{"formula": "NbMoC (niobium molybdenum carbide)", "sg": "Fdd2, orthorhombic", "case": "(120) surface", "xc": "r2SCAN meta-GGA", "surface energy [J/m2]": 2.8}
{"formula": "L10 PtZn", "measured": "volume = 14.40 Å³/atom (diffraction)", "xc": "r2SCAN+rVV10", "volume [Å³/atom]": 14}
{"formula": "MgAuIn intermetallic", "sg": "F-43m, cubic", "xc": "r2SCAN meta-GGA", "magnetic moment [μB/atom]": 0.0}
{"formula": "Cu48Sn15Sb (copper tin antimonide)", "sg": "Fmm2, orthorhombic", "xc": "r2SCAN meta-GGA", "shear modulus [GPa]": 43, "Young's modulus [GPa]": 114}
{"formula": "Ag4MnIr3(SO4)8", "sg": "P-1, triclinic", "xc": "r2SCANh", "density [g/cm³]": 5.03, "energy above competing phases [meV/atom]": 2}
{"formula": "NiRh2 intermetallic", "sg": "I4/mmm, tetragonal", "xc": "r2SCAN meta-GGA", "mean energy of a set of vacancies [eV]": 1.73}
{"formula": "MgAl2SiN4", "sg": "I-42m, tetragonal", "xc": "G₀W₀@r2SCAN", "calculated least direct gap by G0W0 with spin-orbit coupling [eV]": 5.52, "calculated excess of the least direct gap over the band gap by G0W0 with spin-orbit coupling [eV]": 0.23}
{"formula": "Mn5Co6Al", "sg": "Cmmm", "xc": "r2SCAN meta-GGA", "shear modulus [GPa]": 126, "Young's modulus [GPa]": 314}
{"formula": "NaTbSi2O6(001) surface", "sg": "P-1, triclinic", "xc": "r2SCAN meta-GGA", "remark": "4f levels left out", "semilocal electron affinity [eV]": 1.04, "semilocal ionisation energy [eV]": 5.94}
{"formula": "ScRhO3 (scandium rhodium oxide)", "sg": "P21/c, monoclinic", "case": "(10-1) surface", "xc": "r2SCAN meta-GGA", "surface energy [J/m2]": 2.1}
{"formula": "Ag2CdGeSe4", "sg": "Pc, monoclinic", "xc": "r2SCAN+rVV10", "formation energy [eV/atom]": -0.4}
{"formula": "Ta3Ir4Al", "sg": "P4/mmm", "xc": "r2SCAN meta-GGA", "bulk modulus [GPa]": 286}
{"formula": "ZnH2C4O4", "sg": "C2/c, monoclinic", "xc": "r2SCAN meta-GGA", "formation energy [eV/atom]": -0.8}
{"formula": "Ni2Te (nickel telluride)", "sg": "P-3m1, trigonal", "xc": "r2SCAN+rVV10", "bulk modulus [GPa]": 59}
{"formula": "TbAl4 intermetallic", "sg": "Imma, orthorhombic", "case": "(121) surface", "xc": "r2SCAN meta-GGA", "work function [eV]": 4.1}
{"formula": "Zr7N8 (zirconium nitride)", "sg": "P-1, triclinic", "case": "(-212) surface", "xc": "r2SCAN meta-GGA", "adsorption energy of whole H2O in r2SCAN [eV]": -0.91}